- rutile TiO2 (space group P42/mnm): PBEsol length of lattice vector a 4.585 angstrom, unit-cell parameter c 2.938 angstrom, mass density 4.295 g/cm^3, average nearest-neighbor distance ⟨d_NN⟩ 1.941 angstrom, minimum distance between any two atoms 1.941 angstrom [experiment: a = 4.6, c = 2.94 Å (rutile type), density 4.25 g/cm³ (rutile, from X-ray cell)]
- TaNbGeSe (space group P1): PET-MAD-S 1.6 (machine-learned potential) bulk modulus B 160 GPa
- Cs2SnCl6 (space group Fm-3m): LDA volume per atom 27.6 A^3/atom [experiment: volume 30.78 Å³/atom (diffraction)]
- BaSr₂Ti₂SnO₉ (space group P3m1): r2SCAN hole effective mass m_h* harmonically averaged over directions 1.140 m₀
- tetragonal ZrOS (space group P4/nmm), (100) surface, 5.4 Å film: PBE surface formation energy 0.85 J/m²
- Nb₄C₂PS (space group P6̄m2), nitrogen substituting for carbon, under +2.4% of biaxial strain in the (0001) plane, 1 in 8: r2SCAN (remark: doubtful) ΔE_sub -0.31 eV
- Ti₂VN₃ (space group I4/mmm): r²SCAN+rVV10 density of states within about 0.2 eV of the Fermi energy 0.522 states/eV per atom
- AuTl₂(101) (space group I4/mcm), 6.7 Å film: SevenNet-0 (machine-learned potential) surface formation energy 0.21 J/m²
- Ta₂NbCN₂(010) (space group Amm2), 4.6 Å film: PBE workfunction 4.38 eV
- Zn₁₆Ga₂Se₃S₆Te₉ (space group P1), middle pair: PET-OMat-S+D3(BJ) (machine-learned potential) E_int of the pair (< 0 for attraction) -0.266 eV
- WGe₂(110) (space group I4/mmm), 7.0 Å film: PBE density of states within about 0.2 eV of the Fermi energy 0.602 states/eV per atom
- CrGe₂SeS₂ (space group Immm): PET-OMat-S (machine-learned potential) formation enthalpy -0.23 eV/atom
- Li₄MgBi₃ (space group I4/mmm): PET-OMat-S (machine-learned potential) G_VRH 16.22 GPa, Young's modulus (Voigt–Reuss–Hill average) 41.93 GPa, highest Gamma-point phonon wavenumber of the calculated cell 259.1 cm⁻¹, VRH Poisson's ratio 0.292, polycrystalline longitudinal sound velocity 3.008 km/s, polycrystalline shear wave velocity 1.629 km/s
- K2HgO2 (space group I4/mmm), Sb substituting for Hg, 1 in 5: HSE06@PBE calculated width of the largest electronic gap close to E_F 1.790 eV, calculated energy gap between occupied and unoccupied states 1.280 eV, total spin magnetic moment of the cell 1 μ_B, largest on-site spin moment 0.173 μ_B
- orthorhombic PtSi(010) (space group Pnma), 9.0 Å film: MACE-MPA-0 (machine-learned potential) surface formation energy 1.49 J/m²
- Re₂C(101̄0) (space group P6₃/mmc), 5.0 Å film: PET-MAD-S 1.6 (machine-learned potential) surface formation energy 3.25 J/m²